Calculated properties

| Crystal | Space group | Case | Method | Remark | Result | measured |
|---|---|---|---|---|---|---|
| tetragonal germanium(IV) oxide | I4_1/amd | - | SevenNet-0+D3(BJ) (machine-learned potential) | - | lowest optical phonon at the zone centre (negative if imaginary) 187.6 cm⁻¹ | - |
| TlZnLaMoO6 | F-43m | - | PBE | - | density 7.671 g/cm³; mean distance to the nearest neighbour 2.126 Å; lattice constant a 8.042 Å; mean distance from the Zn site to its 6 nearest neighbours 2.095 Å | - |
| monoclinic Mo2 S3 Se1 | P2_1/m | +2.4% biaxial (001) strain at constant perpendicular cell length | HSE06@PBE | - | calculated smallest direct gap 1.756 eV | - |
| Lu | P63/mmc | at 6 GPa | PBE | - | density of states within about 0.2 eV of the Fermi level 1.544 states/eV per atom | - |
| Sr2Cu3InO7 | Pmmm | at 4 GPa | PET-MAD-S 1.6 (machine-learned potential) | - | volume 12 Å³ per atom | - |
| monoclinic Cu1 F3 Mg1 | P2/m | - | PBE | without LO-TO splitting | highest zone-center phonon frequency 584 cm⁻¹ | - |
| Mo2Si5C7 | R3m | at 8 GPa | PBEsol | - | lattice constant a 3.054 Å; lattice constant c 55.13 Å; density 4.657 g/cm³; mean distance to the nearest neighbour 1.888 Å; shortest distance from Si to its first shell of neighbours 1.863 Å; longest distance from Si to its first shell of neighbours 1.889 Å | - |
| trigonal Ge3 Si1 | P-3m1 | +1.6% strain along the [0001] axis, no transverse cell relaxation | PET-OMAD-S (machine-learned potential) | without LO-TO splitting | highest zone-center phonon frequency 382 cm⁻¹ | - |
| orthorhombic Cd1 Ge1 La2 | Amm2 | - | PBE | - | volume 29 Å³ per atom | - |
| tetragonal Ir1 O4 W1 | P-42_1m | - | revTPSS | doubtful: it includes the strain energy of another functional's geometry | formation energy -1.2 eV per atom | - |
| monoclinic Ge1 O4 Sn1 | P2_1/c | - | PET-MAD-S 1.6 (machine-learned potential) | without LO-TO splitting | highest zone-center phonon frequency 736 cm⁻¹ | - |
| BiGaAsSb | R3m | - | MACE-MPA-0 (machine-learned potential) | - | lowest optical phonon at the zone centre (negative if imaginary) 42.83 cm⁻¹ | - |
| monoclinic Mo2 Ni1 Si4 Ti1 | Pm | - | PBE | - | density of states within about 0.2 eV of the Fermi level 0.500 states/eV per atom | - |
| orthorhombic Mo2 Re1 S8 Ta1 | Pmm2 | biaxially strained by -1.5% in the (010) plane | LDA | - | calculated band gap 0.6 eV | - |
| h-TiAl2 | - | - | PBEsol | - | density of states within about 0.2 eV of the Fermi level 0.431 states/eV per atom; shear modulus (Hill average) 85.70 GPa; Young's modulus (Hill average) 205.9 GPa | - |
| GdS | Fm-3m | - | WC | not the ground state | net magnetic moment 3.4 μB per atom | - |
| monoclinic Hf2 O8 Ti1 Zr1 | Cm | - | HSE06 | - | calculated band gap 3.6 eV | - |
| orthorhombic Cu2 Ni1 Sn1 | Amm2 | +0.75% [100] uniaxial strain | PBEsol | - | volume 13 Å³ per atom | unstrained Cu2 Ni1 Sn1 (Fm-3m): volume 13.26 Å³/atom (diffraction) |
| Cu2O | Pn-3m | - | rigid-ion Morse (force field) | without LO-TO splitting | highest zone-center phonon frequency 706 cm⁻¹ | highest zone-centre phonon 605 cm⁻¹ (cuprite, single crystal, infrared reflectance with Kramers-Kronig transformation) |
| tetragonal C2 Cr3 Mn3 Zn2 | P-4m2 | - | r2SCAN+rVV10 | doubtful | formation energy 0.0 eV per atom | - |
| rhombohedral Ag1 Co1 | R-3m | +2.25% [0001] uniaxial strain | EAM (force field) | - | volume 14 Å³ per atom | - |
| orthorhombic Bi1 K1 O6 Ru2 | Imm2 | -3% [001] uniaxial strain | rSCAN | - | density of states within about 0.2 eV of the Fermi level 0.276 states/eV per atom; spin polarisation near the Fermi level -98.63 %; largest spin moment on one atom 1.410 μB | - |
| Be4I5Br3 | P1 | at 1.5 GPa | r2SCAN+D3(BJ) | - | mean electron effective mass 0.47 electron masses | - |
| Ta2NbCN2 | Pm | - | LAK | doubtful: it includes the strain energy of another functional's geometry | formation energy -1.0 eV per atom | - |
| β-InSe | P63/mmc | - | PBE+D3(BJ) | - | mean electron effective mass 0.07 electron masses | InSe (phase not stated): electron mass 0.143 m_e |
| orthorhombic Nb2 O8 V1 W1 | Pmmm | - | PET-OMat-S (machine-learned potential) | doubtful: it relaxed to a cell whose proportions differ from the given one's by over 8%; without LO-TO splitting | highest zone-center phonon frequency 688 cm⁻¹ | - |
| Bi2Te2Se | - | sheet | PBEsol | - | ionization potential 5.4 eV | - |
| tetragonal Ga1 N5 Sc4 | I4/m | - | PET-OMat-S (machine-learned potential) | without LO-TO splitting | highest zone-center phonon frequency 553 cm⁻¹ | - |
| γ′-WCo3 | - | - | PBE | - | net magnetic moment 0.2 μB per atom | - |
| hexagonal Mo1 N2 Nb1 | P-6 | - | PBEsol | - | volume 11 Å³ per atom | - |
| GaSn11 | Cm | -0.8% biaxial strain in the (001) plane | PBE+D3(BJ) | - | density of states within about 0.4 eV of the Fermi level 0.461 states/eV per atom | - |
| alpha-Ti | P63/mmc | - | spline MEAM (force field) | - | volume 17 Å³ per atom | volume 17.64 Å³/atom (diffraction) |